[r2SCAN+U] monoclinic BaTi5O11 [No. 14]: shear modulus μ = 72 GPa, modulus of elasticity in tension = 186 GPa
[HSE06] Ca2PI [R-3m]: calculated Eg^dir = 2.76 eV, density ρ = 3.31 g/cm^3, decomposition energy (negative if stable) = -54 meV atom⁻¹
[r2SCAN] monoclinic LiNiO2 [No. 12]: density ρ = 4.87 g/cm^3, decomposition energy (negative if stable) = 6 meV atom⁻¹, energy of cohesion = 4.53 eV atom⁻¹ [experiment: LiNiO2 (R-3m): density 4.78 g/cm³]
[r2SCAN] Cs3Au3As2 [R-3m], (0001) surface: E_surf = 0.19 J m-2
[r2SCAN] SrAg3Sb2 [C2/m], (20-1) surface: work function = 3.89 eV
[r2SCAN] orthorhombic Ag3PS4 [No. 31] (remark: without LO-TO splitting): top zone-centre optical mode = 532 cm-1
[r2SCAN] orthorhombic Sr2La2O5 [No. 64]: density ρ = 6.17 g/cm^3, decomposition energy (negative if stable) = 60 meV atom⁻¹, energy of cohesion = 6.16 eV atom⁻¹
[r2SCAN+rVV10] orthorhombic MgTe2O5 [No. 60]: atomic volume = 14.3 Å3/atom [experiment: volume 14.44 Å³/atom (295 K, diffraction)]
[r2SCAN+rVV10] tetragonal YAsO [No. 129]: atomic volume = 15.9 Å3/atom
[r2SCAN] tetragonal HfCu4Si2(111) [No. 136]: E_surf = 1.83 J m-2
[r2SCAN+U] monoclinic NaFeTi3O8 [No. 8]: shear modulus μ = 77 GPa, modulus of elasticity in tension = 204 GPa
[rev-vdW-DF2] triclinic P2Cl4 [No. 2]: total magnetic moment per atom = 0.00 μB per atom